Calculated properties

| Crystal | Space group | Case | Method | Remark | Result | observed |
|---|---|---|---|---|---|---|
| IrN2 | Pnnm | - | optB88-vdW | - | mean density of states in a window of roughly ±0.2 eV centred on EF 0.397 states/eV per atom | - |
| CdGeP2 chalcopyrite | - | (110) plane strained biaxially by -3% | DFT-HSE06 | - | computed energy gap 1.6 eV | unstrained CdGeP2 (chalcopyrite, I-42d): band gap = 1.72 eV (298 K, direct) |
| Al | Fm-3m | -3.6% uniaxial strain along [111], other dimensions held | DFT-HSE06 | - | computed energy gap 0.0 eV | unstrained Al (Fm-3m): band gap = 0 eV (a metal, no gap) |
| TiHf2SiO8 | Cmm2 | - | LDA+U | - | volume 11 A^3/atom | - |
| Ti5Zr | P-62m | - | PET-OMAD-S (machine-learned potential) | - | formation enthalpy 0.0 eV/atom | - |
| AuGeBi | P3m1 | - | PET-OMat-S (machine-learned potential) | doubtful: it relaxed to a cell whose proportions differ from the given one's by over 8% | lowest zone-center optical phonon frequency (negative if imaginary) 64.69 1/cm | - |
| TaSe2F | Imma | - | SevenNet-0 (machine-learned potential) | - | lowest zone-center optical phonon frequency (negative if imaginary) -120.8 1/cm | - |
| MoZrTaP3 | R3 | - | DFT-PBEsol | - | lowest zone-center optical phonon frequency (negative if imaginary) 161.8 1/cm | - |
| BeCdSeTe | Pmm2 | +1% biaxial strain in the (100) plane | DFT-HSE06 | - | longest Te bond length in the first coordination shell 2.477 angstrom; out-of-plane strain ε⊥ for the (100) orientation -0.703 % | - |
| ordered Ca3In0.5Ga0.5O | Fm-3m | - | DFT-HSE06 | - | volume 23 A^3/atom | - |
| Ti6N | P-31m | - | SCAN | - | mean density of states in a window of roughly ±0.2 eV centred on EF 0.730 states/eV per atom | - |
| Mg2PbSeTe2 | Cm | - | DFT-PBEsol | without LO-TO splitting | ω_max(Γ) 285 1/cm | - |
| V4NbHf | F-43m | - | DFT-r2SCAN | - | mean density of states in a window of roughly ±0.2 eV centred on EF 1.897 states/eV per atom | - |
| AgCuC2 | C2/m | - | DFT-PBEsol | - | lowest zone-center optical phonon frequency (negative if imaginary) 118.5 1/cm | - |
| CoZr5 | P4/mmm | +3% shear, axes [100] and [001] | WC | - | mean density of states in a window of roughly ±0.2 eV centred on EF 1.095 states/eV per atom; elastic strain energy 2.742 meV/atom; τ_shear 1.437 GPa | - |
| MgLu2HfO6 | R-3 | - | PET-OMAD-S+D3(BJ) (machine-learned potential) | - | G_VRH 89.33 GPa; aggregate Young's modulus Y (VRH) 224.1 GPa; C11 309.9 GPa; C12 137.9 GPa; C13 54.03 GPa; C33 274.8 GPa | - |
| rhombohedral double perovskite TaBiBa2O6 | - | external pressure of 20 GPa | DFT-HSE06 | - | computed energy gap 3.2 eV | TaBiBa2O6 (R-3): band gap = 3.2 eV (film, 40 nm, optical absorption) |
| Cu2ZnSnS4 | P-42m | -1.2% biaxial strain in the (001) plane | DFT-r2SCAN | - | computed energy gap 0.2 eV | - |
| InSc4YN6 | Pmmm | - | LAK | - | hole effective mass mh* harmonically averaged over directions 0.439 m0 | - |
| AlSiCN | P3m1 | (0001) plane strained biaxially by +1.2% | DFT-PBEsol | - | volume 11 A^3/atom | - |
| CuAuBa2 | R3m | - | HSEsol | - | computed energy gap 0.0 eV | - |
| ordered Ba0.5Sr0.5 | Cmmm | - | DFT-HSE06 | - | mean density of states in a window of roughly ±0.2 eV centred on EF 0.987 states/eV per atom; Fermi-surface average of vF 3.058 10⁵ m/s | - |
| Ti3Mn2Ru | P4/mmm | - | DFT-PBEsol | - | mean density of states in a window of roughly ±0.4 eV centred on EF 0.856 states/eV per atom; spin polarization near EF -29.38 %; largest normal-mode wavenumber at the simulation cell's Brillouin-zone center 321.8 1/cm; largest on-site spin moment 0.728 μB | - |
| zinc-blende InP | - | (110) plane strained biaxially by -1% | LDA+SOC | - | lowest zone-center optical phonon frequency (negative if imaginary) 307.9 1/cm | - |